Computed values

crystal  symmetry  case  functional  remark  result  observed
ScGaAl2N4  Cm  -  LDA  -  hole mass (harmonic mean over directions) 2.134 m_e  -
ordered PbS0.6Se0.4  C2/m  -  TASK  -  calculated smallest direct gap 1.478 eV  -
BaSr2InO  P4/mmm  -  SevenNet-0 (machine-learned potential)  -  formation energy -1.36 eV per atom  -
LaZr5Al4  P4/mmm  -  HSE  doubtful: it includes the strain energy of another functional's geometry  formation energy -0.31 eV per atom  -
A15 Mo3Sn  Pm-3n  -  PET-MAD-S 1.6 (machine-learned potential)  -  lowest optical phonon at the zone centre (negative if imaginary) 107.2 cm⁻¹  -
ScGa4N5  I4/m  -  PET-OMAD-S+D3(BJ) (machine-learned potential)  -  volume 9.6 Å³ per atom  -
ScInAl2O6  P-3m1  -  SevenNet-l3i5 (machine-learned potential)  without LO-TO splitting  highest zone-center phonon 737 cm⁻¹  -
Mg6TiO8  Fm-3m  -  PET-OMat-S (machine-learned potential)  -  volume 10.3 Å³ per atom  -
Sc6In4GaSn  I4/mmm  -  r²SCAN+D3(BJ)-ATM+SOC  -  volume 21.4 Å³ per atom  -
Cd2Hg2ZnSe5  R3m  +2.4% biaxial strain in the (10-10) plane, other dimensions held  r²SCAN  doubtful: the gap is so narrow that the bands may be crossed or inverted  calculated band gap 0.04 eV  -
Cs2Al2As2S  C2/m  -  TM  -  hole mass (harmonic mean over directions) 0.514 m_e  -
Ge5Si  P3m1  +0.8% uniaxial strain along [0001]  GGA-PBEsol  -  energy relative to the unstrained cell 0.653 meV/atom; uniaxial stress, positive in tension 1.177 GPa  -
TiWGeSi3  P4mm  -  HSE  -  formation energy -0.28 eV per atom  -
AgBiF4  I41/amd  +2.4% biaxial strain in the (001) plane, other dimensions held  GGA-PBEsol  -  lowest optical phonon at the zone centre (negative if imaginary) -31.15 cm⁻¹  -
KZnSb  P63/mmc  -  r²SCAN  -  volume 31.2 Å³ per atom  volume 31.24 Å³/atom (diffraction)
Cu3GaS4  I-42m  -  HSE  -  formation energy -0.41 eV per atom  -
Al2GeS  I-42d  -0.5% biaxial strain in the (110) plane  LDA  -  lowest optical phonon at the zone centre (negative if imaginary) 91.37 cm⁻¹  -
SrZnSeO5  C2/c  -  HSE  -  calculated band gap 2.79 eV  -
Lu2OSeF2  R-3m  -  GGA-PBEsol  without LO-TO splitting  highest zone-center phonon 530 cm⁻¹  -
ZnCu5  P4/mmm  -  GGA-PBEsol  -  phonon-limited resistivity at 300 K 2.6 μΩ cm  -
TiN (titanium mononitride)  P-6m2  -  LDA  -  formation energy -1.80 eV per atom  TiN (cubic, Fm-3m): formation enthalpy -338.1 kJ/mol, or -1.752 eV/atom (298 K)
Ti3VRh2Pt2  Fmmm  -  GAM  not the ground state; doubtful  volume 15.0 Å³ per atom  -
BaRuAs  P4/nmm  -  AM05  doubtful: it relaxed to a cell whose proportions differ from the given one's by over 8%; without LO-TO splitting  highest zone-center phonon 264 cm⁻¹  -
Pb2Sn2Se2STe  Cm  +2% biaxial strain in the (001) plane  GGA-PBEsol  -  volume 28.4 Å³ per atom  -
HfTa3Cr8  P-4m2  -  r²SCAN  -  density 11.34 g/cm³; mean distance to the nearest neighbour 2.579 Å; lattice constant a 4.901 Å; lattice constant c 6.930 Å; mean distance from the Hf site to its 16 nearest neighbours 2.913 Å  -
B5N4As  I-4  -  GGA-PBEsol  -  long-wavelength refractive index (mean over directions) 2.466; birefringence (extraordinary less ordinary index) -0.022  -
InGa2Sn  Fm-3m  -  HSE  without LO-TO splitting  highest zone-center phonon 102 cm⁻¹  -
La2ZnIn  Pmm2  -  r²SCAN  -  formation energy -0.47 eV per atom  -
BaMg2Au2  I4/mmm  -  GGA-PBEsol  -  density of states within about 0.2 eV of the Fermi level 0.486 states/eV per atom; shear modulus (Hill average) 17.43 GPa; Young's modulus (Hill average) 47.03 GPa; elastic constant C11 67.45 GPa; elastic constant C12 40.48 GPa; elastic constant C13 44.86 GPa  -
Cd3HgSe4  Pm-3m  -  SevenNet-0 (machine-learned potential)  -  highest zone-centre vibration of the computed cell 142.1 cm⁻¹  -
cubic perovskite SrFeO3  Pm-3m  -1.5% biaxial strain in the (110) plane  r²SCAN  -  density of states within about 0.2 eV of the Fermi level 0.177 states/eV per atom; spin polarisation near the Fermi level 0.43 %; largest spin moment on one atom 3.193 μB; energy relative to the unstrained cell 5.435 meV/atom; mean in-plane stress, positive in tension -5.306 GPa  unstrained SrFeO3 (perovskite, Pm-3m): ordered moment 2.7 μB (for Fe, 77 K, helical spin structure)
ordered MoSn1.5Ge0.5  Fmm2  -  r²SCAN  without LO-TO splitting  highest zone-center phonon 237 cm⁻¹  -